- C10H10O2S2 (No. 15), (010) plane strained biaxially by +0.75%: rVV10 theoretical direct band gap 3.411 eV
- Y6As2Sb3Bi (No. 12): r²SCAN E_f -1.48 eV per atom
- C7H9NO2S (P1), +1.5% biaxial strain in the (100) plane, other dimensions held: r2SCAN+D3(BJ) energy relative to the unstrained structure 0.387 meV per atom, half-trace of the in-plane stress tensor (compression negative) 0.410 GPa
- A15 wolfram, -0.5% axial strain in the [110] direction: GFN1-xTB (tight binding) volume per atom 17.7 Å3/atom; vs experiment: unstrained W (Pm-3n): volume = 16.42 Å³/atom (diffraction)